* TiHg (Pmma): MS-B86bl magnetic moment 0.67 μB per atom
* Sn5SSe4 (I4/mmm): DFT (r2SCAN) mean atomic volume 26.7 Å³ per atom
* Cu$_2$ZnSnSeS$_3$ (Cm): MACE-MPA-0 (machine-learned potential) mean atomic volume 21.2 Å³ per atom
* La4Se3S (Pm-3m): revTPSS mean atomic volume 27.3 Å³ per atom
* ZrInSe (P4/nmm): hybrid DFT (HSE06) ΔE$_f$ -0.87 eV atom⁻¹
* MnAu$_2$ (Immm): DFT (r2SCAN) theoretical band gap 0.00 eV
* Ir$_3$In$_2$Al (P4/mmm): PET-OMat-S (machine-learned potential) mean atomic volume 16.1 Å³ per atom
* TiIrAgCu (F$\bar{4}$3m): PET-OMAD-S (machine-learned potential) (remark: doubtful: the cell is unstable against strain in DFT) C$_{11}$ 166.8 GPa, C$_{12}$ 193.2 GPa, C$_{44}$ 86.64 GPa
* ZrMn$_2$O$_6$ (P$\bar{3}$1m), at 10 GPa: MACE-MPA-0 (machine-learned potential) (remark: not the ground state; without LO-TO splitting) highest Γ-point phonon frequency 733 cm⁻¹
* ZrMoN$_2$ (P$\bar{6}$): DFT (r2SCAN) (remark: doubtful) e-ph resistivity at 300 K (I ∥ ab) 41.14 micro-ohm cm, phonon-limited resistivity along the c axis at 300 K 65.53 micro-ohm cm, electron-phonon interaction constant lambda 0.396, electron mean free path λ (300 K) 8.981 nm
* InSbS$_4$ (C2/m): DFT-PBEsol average nearest-neighbor distance at the 6-coordinate S site 3.056 angstrom
* ordered Sn$_{0.5}$Ge$_{0.5}$ (P$\bar{6}$m2): DFT (r2SCAN) DOS within ~0.2 eV of E$_F$ 0.026 states/eV per atom
* LaHfRh$_2$ (P4/mmm): SG4 theoretical band gap 0.00 eV
* ordered W$_{0.5}$Mo$_{0.5}$ (Cmmm): DFT-PBEsol polycrystalline transverse sound velocity 3.066 km/s, θ$_D$^el 408.4 K
* FrCs$_2$I$_3$Cl$_6$ (C2/m): DFT (r2SCAN) (remark: without LO-TO splitting) highest Γ-point phonon frequency 262 cm⁻¹
* PbAtI (Cm): DFT (LDA) effective mass of electrons 0.22 m_0
* Hg$_2$Ga$_2$O$_5$ (R3m): DFT-PBEsol compression modulus 141 GPa
* Ba3Sr4O7 (Immm), -3.6% uniaxial strain along [001], other dimensions held: DFT-PBEsol mean high-frequency relative permittivity 4.108, orientationally averaged refractive index in the long-wavelength limit 2.027
* In$_3$Al$_4$As$_7$ (R3m): PET-OMat-S (machine-learned potential) shear modulus (VRH average) 31.53 GPa, Hill-averaged Young's modulus 79.97 GPa, C$_{11}$ 103.8 GPa, C$_{12}$ 36.14 GPa, C$_{13}$ 30.60 GPa, C$_{33}$ 115.7 GPa
* ScCu$_4$Sn (F$\bar{4}$3m): r²SCAN+SOC ΔE$_f$ -0.21 eV atom⁻¹
* In$_3$As$_2$S (P$\bar{3}$m1): hybrid DFT (HSE06) lowest zone-center optical phonon frequency (negative if imaginary) 45.21 cm⁻¹
* ordered RbSbS$_{0.5}$Te$_{1.5}$ (P1): PET-MAD-S 1.6 (machine-learned potential) shear modulus (VRH average) 4.70 GPa, Hill-averaged Young's modulus 12.23 GPa, Poisson's ratio ν$_H$ in the Hill approximation 0.300, polycrystalline longitudinal sound velocity 1.980 km/s, polycrystalline transverse sound velocity 1.058 km/s, θ$_D$^el 102.0 K
* SnPtGe (F$\bar{4}$3m): DFT-PBEsol θ$_D$^el 159.5 K
* Ca$_2$Ni$_3$P$_4$ (P$\bar{4}$m2): DFT-PBEsol ρ(300 K) 23.3 micro-ohm cm
* K$_2$RbIrH$_6$ (Fm$\bar{3}$m): r²SCAN+D3(BJ)-ATM mean atomic volume 15.0 Å³ per atom
* Na$_5$PS (P4/mmm): hybrid DFT (HSE06) theoretical band gap 1.31 eV
* 2H graphite (carbon): BEEF-vdW (remark: doubtful: it relaxed to a cell whose proportions differ from the given one's by over 8%) mean atomic volume 9.6 Å³ per atom [experiment: volume 8.82 Å³/atom (diffraction)]
* Sc$_2$Ni$_2$Ge (Immm), +2% biaxial strain in the (010) plane: hybrid DFT (HSE06) lowest zone-center optical phonon frequency (negative if imaginary) 119.7 cm⁻¹
* SrCaN$_2$H (P$\bar{1}$): PET-OMat-S (machine-learned potential) shear modulus (VRH average) 23.99 GPa, Hill-averaged Young's modulus 61.24 GPa, maximum zone-centre phonon frequency ω$_{max}$ of the modelled cell 1243 cm⁻¹, mixing enthalpy with respect to C2/c Sr$_2$N$_2$H and C2/c Ca$_2$N$_2$H 11.63 meV per atom, Poisson's ratio ν$_H$ in the Hill approximation 0.277, polycrystalline longitudinal sound velocity 4.969 km/s
* SnSi$_5$C$_6$ (Pmm2): DFT-PBEsol effective mass of electrons 0.29 m_0
* TiTa$_2$NbC$_4$ (P4/mmm): BLYP (remark: doubtful) DOS within ~0.2 eV of E$_F$ 0.352 states/eV per atom
* BiCuO4 (Cmmm), +1% biaxial strain in the (001) plane: DFT (r2SCAN) (remark: without LO-TO splitting) highest Γ-point phonon frequency 587 cm⁻¹